Computed values

Within PBEsol, Ag2FeCuP2O8 (P-4) (+1.5% uniaxial strain along [001]) is found to have an average volume per atom of 13 Å3/atom.
karelianite (V2O3) ((11-20) biaxial strain, ε = +1%) was studied in MS-B86bl, where its average volume per atom equals 10 Å3/atom. Measurements on unstrained V2O3 (R-3c) find a volume of 9.88 Å³/atom (diffraction).